- irarsite (IrAsS) (P2_13): vdW-DF3-opt2 mass per unit volume 10.08 g/cc, energy relative to the most stable decomposition products -149 meV/atom; vs lab value: IrAsS (pyrite-type derivative): density = 10.23 g/cm³ (298 K, X-ray density)
- monoclinic La2GaGe2 (C2/c): r2SCAN largest atomic magnetic moment 0.10 μB, volume magnetization μ0M 0.05 T, magnitude of the spin polarization at the Fermi level 17 %, E(lowest non-FM order) − E(FM) 3 meV per magnetic atom
- tetragonal Ba2Co2Al2F3 (P4/nmm): r2SCAN bulk modulus B 63 GPa
- orthorhombic YPtSi (Pnma): r2SCAN bulk modulus B 140 GPa
- tetragonal Sr2CrOsO6 (P4/mcc): r2SCANh theoretical smallest direct gap 2.03 eV, mass per unit volume 7.20 g/cc
- monoclinic Ge2As2Te5 (Cm): r2SCAN+rVV10 average volume per atom 27.6 A^3/atom
- tetragonal sodium europium double molybdate (NaEuMo2O8) (I-4): the Hubbard-I limit (on PBEsol, with multiplets scaled to measurement) energy to transfer an electron from the filled bands into the 4f shell 3.1 eV, lanthanide valence in the Hubbard-I approximation 3
- cubic Ba2PdTiO6 (Fm-3m): HSE06 theoretical VBM–CBM gap 2.09 eV
- orthorhombic Cs3AuSn4 (Pmmn): PBE theoretical VBM–CBM gap 0.73 eV
- tetragonal Fe3Ir3Ga2 (I-42d): r2SCAN average volume per atom 13.2 A^3/atom
- cubic MnMo2O4 (Fd-3m): r2SCAN+U+rVV10 average volume per atom 12.4 A^3/atom
- rhombohedral Bi2TeS2 (R3m): r2SCAN+D4 mass per unit volume 6.97 g/cc, energy relative to the most stable decomposition products 21 meV/atom